First-principles data

[DFT-PBEsol] HgZn2Te3 in P3m1: volume = 30 Å³/atom
[DFT (LDA)] SrRuO3 in I4/mcm: volume = 12 Å³/atom [experimental value: SrRuO3 (Pnma): volume = 12.08 Å³/atom (diffraction)]
[DFT-r2SCAN] Th₂P₂SeS in P2₁/m, #11, at a pressure of 1 GPa: lattice constant a = 8.099 Å, lattice constant b = 4.019 Å, lattice constant c = 8.249 Å, density = 7.879 g/cm³, mean distance to the nearest neighbour = 2.852 Å, shortest distance from P to its first shell of neighbours = 2.615 Å
[DFT-PBEsol] BePbSeS in Pmm2, #25, in the unit cell of BeCdSeS: density of states within about 0.2 eV of the Fermi level = 0.123 states/eV per atom